Simulation summary

caesium tetrachloromercurate (Cs<sub>2</sub>HgCl<sub>4</sub>) [Pnma, #62] by hybrid DFT (HSE06) → enthalpy of formation -1.56 eV atom⁻¹
trithorium tetranitride (Th<sub>3</sub>N<sub>4</sub>) [R-3m, #166] by PBE0 → average volume per atom 16.8 Å³/atom; vs measured: volume = 16.94 Å³/atom (diffraction)